DFT results

With HSEsol, we obtain for trigonal TaNbTe4 (space group P3m1, No. 156) ((2+2) SL) an electronic density of states near the Fermi level (within about 0.4 eV) of 0.640 states/eV per atom. With HISS, we obtain for rhombohedral CsNiS2 (space group R-3m, No. 166) a theoretical Eg of 0.0 eV. With r²SCAN+rVV10, we obtain for a sheet of In2SeS (two layers, parallel, S over a hollow) (remark: doubtful) an ionization potential of 6.0 eV. Calculations on CdI2-type NiO2 with r²SCAN+rVV10 yield a theoretical Eg of 1.3 eV. With r²SCAN, we obtain for orthorhombic La2Au2AlInGa4 (space group Pmm2, No. 25) ((1+1) SL) an atomic volume of 21 Å³ per atom. With GGA-PBEsol, we obtain for orthorhombic GdErB3C2 (space group Amm2, No. 38) ((1+1) SL) an atomic volume of 12 Å³ per atom. With HLE17, we obtain for monoclinic HfZrO4 (space group Pm, No. 6) ((1+1) SL) (remark: doubtful) a hole effective mass (harmonic mean over directions) of 2.837 mₑ. With r²SCAN, we obtain for orthorhombic Ni4SnBiSb2 (space group Pmm2, No. 25) ((2+2) SL) a volumetric mass density of 9.812 g/cc, a mean distance to the closest neighbouring atom of 2.591 Å, a unit-cell parameter a of 3.585 Å, a unit cell dimension b of 3.914 Å, a unit-cell edge length c of 19.44 Å and an average nearest-neighbor distance around Sn (CN = 7) of 2.709 Å. With r²SCAN, we obtain for trigonal V4C2SnGe (space group P-3m1, No. 164) ((2+2) SL) an atomic volume of 13 Å³ per atom. With r²SCAN, we obtain for rhombohedral In4SeS (space group R-3m, No. 166) ((2+2) SL) a theoretical Eg of 0.0 eV. With GGA-PBEsol, we obtain for tetragonal Mo2CoPt (space group I4/mmm, No. 139) an electronic density of states near the Fermi level (within about 0.4 eV) of 0.830 states/eV per atom. Calculations on φ-AgIn2 (space group I4/mcm, No. 140) with AM05 yield a formation energy per atom of 0.0 eV/atom. With PET-OMat-S (machine-learned potential), we obtain for orthorhombic GdScCu4 (space group Pmma, No. 51) ((1+1) SL) a B0 of 86 GPa. Calculations on A15 V3Au (space group Pm-3n) with OFR2 (remark: doubtful: it includes the strain energy of another functional's geometry) yield a formation energy per atom of -0.1 eV/atom. Calculations on YGa2Sb (space group P4/mmm) with SevenNet-l3i5 (machine-learned potential) yield a formation energy per atom of -0.5 eV/atom. With MACE-MPA-0 (machine-learned potential), we obtain for orthorhombic Ni4CuAgPb2 (space group Pmm2, No. 25) ((1+1) SL) a G_VRH of 28.90 GPa, a VRH Young's modulus of 79.27 GPa, a maximum zone-centre phonon frequency ω_max of the modelled cell of 179.9 cm^-1, a νH of 0.371, a polycrystalline P-wave velocity of 3.530 km s⁻¹ and a speed of sound (shear waves, polycrystal) of 1.597 km s⁻¹. Calculations on trigonal NbMo2 (space group P-3m1, No. 164) with GGA-PBEsol yield a formation energy per atom of -0.1 eV/atom. Calculations on tetragonal FePtAuCu (space group I-4m2, No. 119) with r²SCAN yield a magnetic moment of 0.9 μB per atom. Calculations on hexagonal Au2InSn (space group P-6m2, No. 187) ((1+1) SL) with GGA-PBEsol yield an atomic volume of 22 Å³ per atom. With r²SCAN, we obtain for MnFePtNi3 (space group Pmmm) (2 + 2 superlattice) a magnetic moment of 1.5 μB per atom. In the lab, NbAs (I41md) shows a volume of 17.39 Å³/atom (diffraction). With LAK, we obtain for tetragonal NbAs (space group I4_1md, No. 109) an atomic volume of 18 Å³ per atom. Calculations on cubic Pt3Au (space group Pm-3m, No. 221) with RPA@r²SCAN yield a formation energy per atom of 0.0 eV/atom. Calculations on tetragonal CuIrAl4 (space group P4/mmm, No. 123) ((1+1) SL) with MS2 yield an electronic density of states near the Fermi level (within about 0.4 eV) of 0.412 states/eV per atom. With r²SCAN, we obtain for tetragonal TaTiCo6 (space group I4mm, No. 107) ((1+1) SL) (remark: doubtful) an electronic density of states near the Fermi level (within about 0.4 eV) of 0.799 states/eV per atom, a spin polarisation near the Fermi level of -67.93 % and a largest single-site spin moment (m_max) of 1.493 Bohr magnetons. Calculations on tetragonal Cd2SiGeN4 (space group I-4, No. 82) ((1+1) SL) with PET-OMAD-S (machine-learned potential) yield a formation energy per atom of -0.4 eV/atom. With GGA-PBEsol, we obtain for orthorhombic ZrTiMn2Co2 (space group Imm2, No. 44) ((1+1) SL) a νH of 0.326, a polycrystalline P-wave velocity of 6.203 km s⁻¹, a speed of sound (shear waves, polycrystal) of 3.155 km s⁻¹ and an elastic-constant Debye temperature TD of 450.2 K. With GGA-PBEsol, we obtain for tetragonal Zr8Rh2FeNi (space group P42_12, No. 90) ((2+2) SL) an atomic volume of 19 Å³ per atom. With DFT-LDA, we obtain for trigonal SrPbH2O2ClBr (space group P3m1, No. 156) ((2+2) SL) a formation energy per atom of -1.9 eV/atom. With GGA-PBEsol, we obtain for tetragonal LaZnAl2Ge (space group I4mm, No. 107) an atomic volume of 19 Å³ per atom. Calculations on cubic W6SnPb (space group Pm-3, No. 200) ((1+1) SL) with r²SCAN (remark: doubtful: two programs disagree under PBEsol) yield an extinction coefficient k at 589 nm of 3.127. With r²SCAN-L, we obtain for tetragonal TlRbLi2Se2 (space group P4mm, No. 99) (remark: doubtful) a hole effective mass (harmonic mean over directions) of 0.643 mₑ. With PET-OMat-S (machine-learned potential), we obtain for tetragonal Ba2Mg2BiSbH2 (space group P4mm, No. 99) ((1+1) SL) an atomic volume of 27 Å³ per atom.